Within LDA, neutral Zr(Hf) in ordered Hf0.5Zr0.5O2 [Pc] (cell size N_atoms = 24) is found to have a computed widest DOS gap near the Fermi level E_F of 3.631 eV and a computed energy of the lowest unoccupied state relative to the highest occupied state of 3.631 eV. Within HSEsol, YNbO4 [P2/c] is found to have a computed widest DOS gap near the Fermi level E_F of 4.898 eV and a computed energy of the lowest unoccupied state relative to the highest occupied state of 4.898 eV. As measured, YNbO4 (monoclinic fergusonite, C2/c) has a band gap of 4.56 eV (powder, 300 K, diffuse reflectance). Within PBEsol, neutral v(Ga) in GaN (cell size N_atoms = 36) (remark: doubtful) is found to have a computed widest DOS gap near the Fermi level E_F of 1.380 eV. In the lab, undoped GaN (P63mc) shows a band gap of 3.42 eV (direct). Neutral Sb(Al) in AlSb (cell size N_atoms = 32) was studied in HSE06@PBE, where its computed widest DOS gap near the Fermi level E_F equals 0.674 eV and its computed energy of the lowest unoccupied state relative to the highest occupied state equals 0.674 eV. Measurements on undoped AlSb (F-43m) find a band gap of 1.6 eV (300 K). SiSeS [Pban] was studied in HSEsol, where its computed widest DOS gap near the Fermi level E_F equals 2.841 eV and its computed energy of the lowest unoccupied state relative to the highest occupied state equals 2.841 eV. Pb substituting for In in InF3 [R-3c] (1 in 8) was studied in r²SCAN, where its computed widest DOS gap near the Fermi level E_F equals 2.453 eV and its computed energy of the lowest unoccupied state relative to the highest occupied state equals 0.483 eV. As measured, undoped InF3 (R-3c) has a band gap of 8.2 eV. Within HSEsol, neutral N(i) in MnTe [Cmc2_1] (cell size N_atoms = 32) is found to have a computed widest DOS gap near the Fermi level E_F of 1.081 eV, a computed energy of the lowest unoccupied state relative to the highest occupied state of 1.081 eV, a total magnetization of the cell of 1 μB and a maximum site-projected spin moment of 4.416 μB. Experiment gives undoped MnTe (P63/mmc) a band gap of 1.27 eV. Within PBEsol, In2Sc2YN5 [R-3m] is found to have a computed widest DOS gap near the Fermi level E_F of 0.635 eV and a computed energy of the lowest unoccupied state relative to the highest occupied state of 0.635 eV. Neutral v(N) in AlN (cell size N_atoms = 48) was studied in HSE06@PBE, where its computed widest DOS gap near the Fermi level E_F equals 3.120 eV, its computed energy of the lowest unoccupied state relative to the highest occupied state equals 0.863 eV, its total magnetization of the cell equals 1 μB and its maximum site-projected spin moment equals 0.110 μB. When undoped AlN (adamantine, P63mc) is measured, the band gap is 6.2 eV (300 K). Within PBEsol, Cd2Sc2In2O7N [R3m] (dopants far apart) is found to have a computed widest DOS gap near the Fermi level E_F of 0.369 eV and a computed energy of the lowest unoccupied state relative to the highest occupied state of 0.000 eV. Within WC, neutral v(Pt) in PtHfSi [F-43m] (cell size N_atoms = 24) is found to have a computed widest DOS gap near the Fermi level E_F of 0.635 eV and a computed energy of the lowest unoccupied state relative to the highest occupied state of 0.635 eV. Au2O3 [Fdd2] was studied in HSE06@PBE, where its computed widest DOS gap near the Fermi level E_F equals 2.418 eV and its computed energy of the lowest unoccupied state relative to the highest occupied state equals 2.418 eV. Within LDA, Cl(Se) in MoSSe [P-6m2] (1 out of 8) is found to have a computed widest DOS gap near the Fermi level E_F of 0.553 eV and a computed energy of the lowest unoccupied state relative to the highest occupied state of 0.000 eV. Experimentally, MoSSe (Janus 1H monolayer, P3m1) has an optical gap of 1.75 eV (monolayer, 77 K, photoluminescence). MgZnSiO4 [Imma] was studied in PBE, where its computed widest DOS gap near the Fermi level E_F equals 2.957 eV and its computed energy of the lowest unoccupied state relative to the highest occupied state equals 2.957 eV. Within HSE06, Ag2ReCl6 [R-3] (remark: not the ground state) is found to have a computed widest DOS gap near the Fermi level E_F of 2.550 eV, a computed energy of the lowest unoccupied state relative to the highest occupied state of 2.550 eV and a maximum site-projected spin moment of 2.638 μB. Te(I) (site 1 of 2) in beta-BiI [C2/m] (25% Te doping) was studied in PBE+rVV10L, where its computed widest DOS gap near the Fermi level E_F equals 0.206 eV and its computed energy of the lowest unoccupied state relative to the highest occupied state equals 0.000 eV. When undoped BiI (C2/m) is measured, the band gap is 0.09 eV (ARPES).